pyrite-type rhodium ditelluride / r2SCAN+rVV10 / mismatch between the occupied parts of the Rh d band and the copper d band 0.42 eV
monoclinic Be2Al2O5 in C2/m / HSE06 / E_f -2.78 eV atom⁻¹
monoclinic Mn5O8 in C2/m, double counting: following, kelvin: 600 / PBEsol+DMFT at 600 K, paramagnetic / largest long-lived local moment along one axis in paramagnetic DMFT 4.8 μB / largest DMFT instantaneous on-site magnetic moment (z component) 4.83 μB
Cu2O(SO4) in Fddd / r2SCANh / magnetic moment 0.00 μ_B/atom [experiment: CuS0.5O2.5 (alloy, C2/m): saturation moment per atom 0.0575 μB (along b, 1.5 K, neutron diffraction)]
triclinic Li3Fe2O5 in P-1 / r2SCAN+U / maximum local magnetic moment 3.90 μB / saturation magnetization 0.53 T / E(lowest non-FM order) − E(FM) -58.3 meV per magnetic atom
MgMn2Ni3Sb3 in Imm2 / r2SCAN / maximum local magnetic moment 3.91 μB / saturation magnetization 0.59 T / absolute DOS spin polarization at E_F 31 % / E(lowest non-FM order) − E(FM) 37 meV per magnetic atom
RbPO3 in P21/c / r2SCAN / calculated density 3.29 g/cm³ / cohesion energy 4.98 eV atom⁻¹
tetragonal CsBr2F in P4/mmm / r2SCAN+rVV10 / average volume per atom 32.1 Å^3/atom
Fe3O4 in P21/m / r2SCAN+U / maximum local magnetic moment 3.91 μB / saturation magnetization 0.00 T / E(lowest non-FM order) − E(FM) -160 meV per magnetic atom [experiment: Fe3O4 (Fd-3m): ordered moment 3.82 μB (for Fe, A site, polarized neutron diffraction); Fe3O4 (inverse spinel, Fd-3m): saturation magnetisation 0.603 T (saturation)]
Rb2Na9LiO6 in Pm / r2SCAN / average volume per atom 14.8 Å^3/atom
monoclinic Mg2VO3 in Cm / r2SCAN / E_f -2.71 eV atom⁻¹
MnPdGa in P63/mmc / PBE / magnetic moment 1.19 μ_B/atom
Nb(BO3)(TeO3) in P21 / HSE06 / E_f -2.06 eV atom⁻¹
tetragonal Rb3FeO4 in I-42m / PBE / E_f -1.38 eV atom⁻¹
orthorhombic CsBiHf2O6 in Pmn21 / r2SCAN / theoretical minimum direct band gap 3.72 eV
tetragonal MnFeGe in P4/nmm / r2SCAN / E_f -0.13 eV atom⁻¹
cubic MnPd7 in Fm-3m / r2SCAN / magnetic moment 0.80 μ_B/atom
cubic GdPdCu4 in F-43m / r2SCAN / E_f -0.32 eV atom⁻¹
Cu3Au-type Sc3In / PBE / calculated density 4.45 g/cm³ / formation energy ΔE_cp relative to the most competing phases 10 meV per atom / cohesion energy 3.96 eV atom⁻¹ / total density of states (TDOS) at E_F 1.17 per eV per atom [experiment: Sc3In (hexagonal, P63/mmc): density 4.38 g/cm³]
monoclinic Na3Gd2Ir2O8 in P2 / r2SCAN / theoretical E_g 0.12 eV
Cs2Al2S3Br2 in P-1 / PBE / E_f -1.40 eV atom⁻¹
orthorhombic LiAuS in Cmcm / HSE06+D3 / theoretical minimum direct band gap 2.64 eV / calculated density 7.16 g/cm³ / formation energy ΔE_cp relative to the most competing phases 76 meV per atom
rhombohedral iron(III) fluoride in R32 / r2SCAN / calculated density 3.50 g/cm³ / formation energy ΔE_cp relative to the most competing phases 118 meV per atom / cohesion energy 4.33 eV atom⁻¹ [experiment: FeF3 (R-3c): density 3.52 g/cm³ (293 K), cohesive energy 4.25 eV per atom (heats of formation)]
triclinic Li2VIO7 in P-1 / r2SCAN+U / calculated density 4.07 g/cm³ / formation energy ΔE_cp relative to the most competing phases 39 meV per atom